DFT-LDA predicts that BiSbS3 in Cm has a volume of 23 Å³/atom.

GGA-PBE gives β-tin nitride (starting from the P63 structure) a calculated electronic band gap of 0.0 eV. In experiments on Sn3N4 (Fd-3m), the band gap is 1.6 eV (powder, soft X-ray absorption and emission spectroscopy).

PET-OMat-S (machine-learned potential) predicts that C5Si in P3m1 (under biaxial strain of -1.5% in the (0001) plane) has a volume of 7 Å³/atom.

PET-OMAD-S (machine-learned potential) predicts that Ta3Mo3ZnGe in R3 has a Voigt–Reuss–Hill shear modulus of 93.13 GPa, an E_VRH of 242.5 GPa, an elastic stiffness constant C11 of 323.8 GPa, an elastic stiffness constant C12 of 138.7 GPa, an elastic stiffness constant C13 of 150.7 GPa and an elastic stiffness constant C33 of 309.9 GPa.

SevenNet-0 (machine-learned potential) predicts that PtCuAl2 in Cm has a volume of 14 Å³/atom.

DFT-LDA predicts that CO2 in P3121 has a volume of 7 Å³/atom. When CO2 (Pa-3) is measured, the volume is 14.82 Å³/atom (150 K, diffraction).

PET-OMat-S (machine-learned potential) gives InGaPAs in P-4m2 a frequency of the lowest Γ-point optical mode (negative values denote imaginary frequencies) of 54.60 1/cm.

rigid-ion Morse (force field) predicts that ordered Mg0.5Zn0.5O in Pmc21 has a total energy with respect to the Pmn21-ordered phase of -0.202 meV atom⁻¹.

MACE-MPA-0 (machine-learned potential) gives CaZrPd2Pb in Cmmm (external pressure of 2 GPa) a volume of 21 Å³/atom.

PBE+D4 gives BiSbO4 (bismuth antimonate) in P21/c an E_f of -1.1 eV per atom.

PBE+U gives GdFe2CoGe2 in P6/mmm an E_f of -0.2 eV per atom.

GGA-PBE gives Cu2ClBr in P3m1 a cell parameter a of 3.943 Å, a c-axis length of 19.52 Å, a crystal density of 4.595 g/cm3, a nearest-neighbor distance averaged over all atoms of 2.391 Å, a smallest first-neighbour distance of copper of 2.330 Å and a d_max from Cu to its first coordination shell of 2.492 Å.